DFT results

At the PBEsol level, Al4Ni2TaTi [Pmm2] shows a bulk modulus of 147 GPa.
According to LDA, the (11-20) FePdTe2 surface [P-3m1] (8.0 Å film) has a density of states within about 0.2 eV of the Fermi level of 1.435 states/eV per atom, a spin polarisation near the Fermi level of -12.28 % and a largest spin moment on one atom of 2.735 μB.
According to SevenNet-0 (machine-learned potential), a Sb-on-Ge substitution (SbGe) (6-fold site) in CoEuGe3 [I4mm] (1 in 15) has a substitution energy of 0.17 eV.
At the r2SCAN level, neutral antisite Sn on the Se sublattice (SnSe) (site 5 of 5) in Sn2Zr2S3Se5 [P3m1] (36-atom cell) (remark: doubtful: the moment doesn't fit the electron count, so bands are partly filled on this k-mesh) shows a net spin moment of the cell of 2.125 μB and a largest spin moment on one atom of 0.720 μB.
At the r2SCAN level, the (110) Ta3As surface [I-4] (14.5 Å film) shows a mean distance to the nearest neighbour of 2.616 Å, a distance between the film's outermost nuclei of 12.93 Å and a shortest distance between two atoms of 2.569 Å.
Experimentally, BiTeCl (P63mc) has an electron mass of 0.191 m_e (doped, in the basal plane, Shubnikov-de Haas oscillations). According to LDA, BiTeCl [P63mc] has a mean electron effective mass of 0.20 m_e.
According to r²SCAN+SOC, a neutral vacant Ti site (VTi) in TaTiBa2O6 [Fm-3m] (40-atom cell) has a density of states within about 0.4 eV of the Fermi level of 0.001 states/eV per atom.
According to r2SCAN, an Au-on-Cu substitution (AuCu) (site 4 of 4) in AlCu11 [P-62m] (1 in 33) has a substitution energy of -0.02 eV.
According to HSE06, Rh4IrCo3Ti4 [P2/c] (remark: doubtful: it includes the strain energy of another functional's geometry) has a formation energy of -0.46 eV/atom.
According to PBE0-1/3, HgCd4SeTe4 [Cm] has a calculated widest gap near the Fermi level of 1.911 eV and a calculated gap between filled and empty levels of 1.911 eV.
According to r2SCAN, the (001) RhAsP surface [P21/c] (5.5 Å film) has a mean distance to the nearest neighbour of 2.267 Å, a distance between the film's outermost nuclei of 3.559 Å and a shortest distance between two atoms of 2.218 Å.
According to N12, Al4InP3Sb2 [Cm] has a calculated widest gap near the Fermi level of 1.007 eV and a calculated gap between filled and empty levels of 1.007 eV.
According to PET-MAD-S 1.6 (machine-learned potential), the (001) TiHf4N4 surface [I4/m] (4.5 Å film) has a surface energy of 1.75 J/m2.
At the PBEsol level, MgZr2As2 [P4/mbm] shows a volume of 18.9 Å³/atom.
At the PBEsol+DMFT level, the (110) Cr2MnAg2S6 surface [C2/m] (10.1 Å film) shows a largest lasting moment of a d shell in the paramagnet of 3.294 μB and a largest instantaneous moment of a d shell of 3.502 μB.
According to HSE12s, a C-on-N substitution (CN) (next to 3 Hf, 2 N and 3 Ti) in TiZrHfN3 [P-6m2] (1 in 24) has a density of states within about 0.4 eV of the Fermi level of 0.223 states/eV per atom.
According to SCAN+rVV10, a thin film exposing the (100) face of InAg2Mg2 (about 8 Å thick (on the ordered crystal's own axes), with Hg for the outermost Ag) (remark: doubtful) has a density of states within about 0.2 eV of the Fermi level of 0.353 states/eV per atom.
At the HSE06 level, a thin film exposing the (10-10) face of PtCo4Fe (about 10 Å thick, with Mn for the outermost Co) shows a calculated band gap of 0.00 eV.
At the PET-MAD-S 1.6 (machine-learned potential) level, a Cd-on-Hg substitution (CdHg) (next to 1 S and 3 Se) in Hg3SSe2 [Cm] (1 in 18) shows a substitution energy of -1.06 eV.
At the LDA level, the (001) CoHfSi surface [Pnma] (3.5 Å film) (remark: doubtful: it includes the strain energy of another functional's geometry) shows a surface energy of 2.77 J/m2.
According to rVV10, a P-on-Te substitution (PTe) (site 1 of 3) in Mo2Ta2Se5Te3 [P3m1] (1 in 9) has a substitution energy of 0.23 eV.
According to WC, CsPS3 [Immm] has a formation energy of -0.88 eV/atom.
According to r2SCAN, neutral antisite Si on the Mo sublattice (SiMo) in MoTa3Si2C6 [P3m1] (48-atom cell) has a mean outward shift of the defect site's first shell of neighbours of -0.134 Å and a largest shift of a host atom of 0.177 Å.
At the PBEsol level, Co2SrGeN [Cmcm] shows a bulk modulus of 133 GPa.
Experimentally, bulk RbIO3 (R3m) has an optical gap of 4.0 eV (at an unstated temperature). According to PBEsol, the (110) surface of RbIO3 [Pmn21] (10.9 Å film) has a calculated band gap of 2.85 eV.
At the SevenNet-l3i5 (machine-learned potential) level, MgAg2SiSe4 [I-42m] shows an elastic constant C44 of 15.63 GPa and a Poisson's ratio (Hill average) of 0.379.
According to PBEsol, Ga3Co4Ta [I4/mmm] has a transverse speed of sound in a polycrystal of 2.900 km/s and an elastic Debye temperature of 420.6 K.
At the HSE06 level, Ge3Bi12Si2Te19 [Cm] (close pair) (remark: doubtful: it includes the strain energy of another functional's geometry) shows an interaction energy of the pair (negative for attraction) of -1.222 eV.
According to HSE03, a neutral vacant Pd site (VPd) (site 2 of 3) in Sn3Pd4LaBa2 [P-4m2] (30-atom cell) has a density of states within about 0.4 eV of the Fermi level of 0.537 states/eV per atom.
According to r²SCAN+D3(BJ), YMg5 [P4/mmm] has a volume of 23.5 Å³/atom.
According to HSE06, the (100) surface of Sc2Co2Zn [Immm] (7.9 Å film) (remark: doubtful: it includes the strain energy of another functional's geometry) has a surface energy of 1.71 J/m2.
At the PBEsol level, the (110) AuUCsTe3 surface [Cmcm] (4.2 Å film) shows an ionization energy of 3.79 eV.